First-principles data

r²SCAN+D4 run on rhombohedral AlAs₆Ga₄In (R3, no. 146) finished: atomic volume = 23 A^3/atom
DFT (r2SCAN) run on monoclinic LaO₈ScTa₂ (P2, no. 3) finished: atomic volume = 13 A^3/atom
DFT (PBE) run on Heusler InMgNi₂, +1.5% biaxial strain parallel to (001) finished: atomic volume = 15 A^3/atom
DFT (r2SCAN) run on tetragonal NbP (I4₁md, no. 109) finished: atomic volume = 16 A^3/atom
DFT (PBEsol) run on trigonal Ge₅Si₆Sn (P3m1, no. 156), ε_[0001] = +1%, uniaxial finished: atomic volume = 22 A^3/atom
DFT (PBE) run on hexagonal CaH₂ finished: atomic volume = 11 A^3/atom [experimental value: CaH2 (Pnma): volume = 11.98 Å³/atom (diffraction)]
MACE-MPA-0 (machine-learned potential) run on FePd2Ni3 (P4mm) finished: atomic volume = 13 A^3/atom
DFT (PBEsol) run on tetragonal GaInN₂ (P4/mmm, no. 123), under 10 GPa pressure finished: atomic volume = 11 A^3/atom